Computed values

At the vdW-DF-C09 level, Zr4PtGa (No. 97) shows a theoretical band gap of 0.0 eV.
According to r²SCAN, SrAl2O4 (No. 5) has a theoretical band gap of 4.9 eV. As measured, SrAl2O4 (P21) has a band gap of 6.5 eV.
According to HISS, ZnGa2SiAsP3 (No. 8) has a theoretical band gap of 2.3 eV.
At the HSE level, PtNi2Ga3 (No. 123) shows a theoretical band gap of 0.0 eV.